Calculated properties

Q: What does r2SCAN+rVV10 give for W2Tl6TeO18 (P321, No. 150)?
A: The bulk modulus K is 139 GPa.

Q: What does r2SCAN meta-GGA give for Rh2Zr2Sc (I4/mmm, No. 139)?
A: The bulk modulus K is 144 GPa.

Q: What does r2SCAN+rVV10 give for ReCuNaCl6 (P21, No. 4)?
A: The bulk modulus K is 23 GPa.

Task: estimate the r2SCAN+rVV10 result for SnSiF6 (R-3m).
Answer: bulk modulus K 79 GPa

Q: What does r2SCAN meta-GGA give for ZnHfN2 (Pm)?
A: The bulk modulus K is 184 GPa.

Task: estimate the r2SCAN meta-GGA result for La5BaSb6 (C2/m, No. 12).
Answer: bulk modulus K 50 GPa

Task: estimate the r2SCAN+rVV10 result for BiMg2Ba6 (P-62m, No. 189).
Answer: bulk modulus K 14 GPa

Task: estimate the r2SCAN+rVV10 result for AsTe2 (C2, No. 5).
Answer: bulk modulus K 19 GPa

Q: What does r2SCAN meta-GGA give for In3Pt5 (Cmmm, No. 65)?
A: The bulk modulus K is 185 GPa.

Q: What does DFT (PBEsol) give for V17TmB36 (P6/mmm, No. 191)?
A: The bulk modulus K is 292 GPa.

Q: What does r2SCAN meta-GGA give for TiSnTe (P4/nmm)?
A: The bulk modulus K is 85 GPa.

Task: estimate the r2SCAN meta-GGA result for V8Y7O24 (Cm, No. 8).
Answer: bulk modulus K 193 GPa

Task: estimate the r2SCAN meta-GGA result for Mg2Ta5C6 (R-3m).
Answer: bulk modulus K 191 GPa

Q: What does r2SCAN meta-GGA give for AgRu15Ti16 (Fm-3m, No. 225)?
A: The bulk modulus K is 222 GPa.

Q: What does r2SCAN meta-GGA give for SnHf4Sc4C6 (P2/m, No. 10)?
A: The bulk modulus K is 117 GPa.

Task: estimate the r2SCAN meta-GGA result for NiCu2O4 (C2/m, No. 12).
Answer: bulk modulus K 115 GPa

Q: What does r2SCAN meta-GGA give for Ga3InZn14O20 (Pm, No. 6)?
A: The bulk modulus K is 162 GPa.

Q: What does DFT (PBEsol) give for CdTa2C (R-3m, No. 166)?
A: The bulk modulus K is 166 GPa.

Task: estimate the r2SCAN+rVV10 result for SiNH (R3m).
Answer: bulk modulus K 66 GPa

Task: estimate the r2SCAN meta-GGA result for V2HfN3 (Immm, No. 71).
Answer: bulk modulus K 252 GPa

Q: What does r2SCAN meta-GGA give for Sr4Ag7Se8 (P3m1)?
A: The bulk modulus K is 48 GPa.

Task: estimate the r2SCAN meta-GGA result for GeTe (P213).
Answer: bulk modulus K 16 GPa
As measured, GeTe (R3m) has a bulk modulus of 36.7 GPa (resonant ultrasound spectroscopy at room temperature).

Q: What does r2SCAN meta-GGA give for Gd2Cr3O12 (Pba2)?
A: The bulk modulus K is 44 GPa.

Q: What does r2SCAN meta-GGA give for AgAsS2 (R-3, No. 148)?
A: The bulk modulus K is 32 GPa.